In experiments on Pt (Fm-3m) at ambient pressure, the volume is 15.09 Å³/atom (diffraction).
Task: estimate the r2SCAN meta-GGA result for face-centered cubic Pt (at 5 GPa).
Answer: volume 15.1 Å³/atom

Q: What does DFT (PBEsol) give for AlWCN [#156]?
A: The volume is 11.7 Å³/atom.

Q: What does PBE+SOC give for rocksalt HfC [#225]?
A: The volume is 12.5 Å³/atom.

In experiments on unstrained GaP (F-43m), the volume is 20.24 Å³/atom (diffraction).
Q: What does DFT (PBE) give for zincblende GaP [#216] (-0.75% biaxial strain in the (001) plane)?
A: The volume is 20.8 Å³/atom.

Task: estimate the PET-OMat-S (machine-learned potential) result for CdCuP [P63/mmc].
Answer: volume 17.4 Å³/atom

Measurements on AgGaTe2 (I-42d) find a volume of 29.51 Å³/atom (diffraction).
Q: What does DFT (PBE) give for AgGaTe2 [#122]?
A: The volume is 32.3 Å³/atom.

When unstrained AlN (P63mc) is measured, the volume is 10.43 Å³/atom (diffraction).
Q: What does DFT (PBE) give for wurtzite AlN [P63mc] (-2% biaxial strain in the (0001) plane)?
A: The volume is 10.3 Å³/atom.

Task: estimate the DFT (PBEsol) result for In2AlN3 [#164].
Answer: volume 11.1 Å³/atom

Experimentally, unstrained CaF2 (Fm-3m) has a volume of 13.58 Å³/atom (diffraction).
Task: estimate the PET-OMat-S (machine-learned potential) result for CaF2 [Fm-3m] (+1% biaxial strain in the (111) plane).
Answer: volume 14.1 Å³/atom

Task: estimate the optB88-vdW result for RhIn3 [Pm-3m].
Answer: volume 20.7 Å³/atom

Q: What does GFN1-xTB (tight binding) give for ordered Ge0.75Si0.25 [#115] (+3% biaxial strain in the (001) plane)?
A: The volume is 24.4 Å³/atom.

Q: What does r2SCAN meta-GGA give for NaTl-type LiCd?
A: The volume is 18.6 Å³/atom.